Formula	Space group	Functional	Volume per atom [A^3/atom]	observed
NiV2O6	P-1	r2SCAN+U+rVV10	10.7	volume 10.88 Å³/atom (diffraction)